Simulation summary

Q: What does MS2 give for Co2 Ni1 Si6 (space group No. 164)?
A: The calculated E_gap is 0.00 eV.

Task: estimate the PBE+D3(BJ) result for beta-gallium selenide (space group No. 194) (+1.6% equibiaxial strain in (0001)).
Answer: calculated E_gap 0.49 eV
Experiment gives unstrained GaSe (P63/mmc) a band gap of 2.0 eV.

Task: estimate the WC result for Hf1 N2 Ti3 (space group No. 31) (+2.4% biaxial strain in (001), no Poisson relaxation).
Answer: calculated E_gap 0.00 eV

Q: What does PBE give for C4 Pb1 Si3 (space group No. 156)?
A: The calculated E_gap is 0.52 eV.

Q: What does HSE06 give for Nb1 O4 V1 (space group No. 65) (-4.5% strain along the [100] axis, no transverse cell relaxation)?
A: The calculated E_gap is 0.00 eV.

Q: What does PBEsol give for a free-standing 2D crystal of Cl1 I1 Ni1 (strained +0.5% along both in-plane axes) (remark: doubtful: the gap is so narrow that the bands may be crossed or inverted)?
A: The calculated E_gap is 0.02 eV.

Task: estimate the RPBE+D3+SOC result for Ag4 Li2 Pb1 Zn1 (space group No. 166).
Answer: calculated E_gap 0.00 eV

Task: estimate the HSE06 result for Mo2SSe3 (space group P3m1).
Answer: calculated E_gap 1.20 eV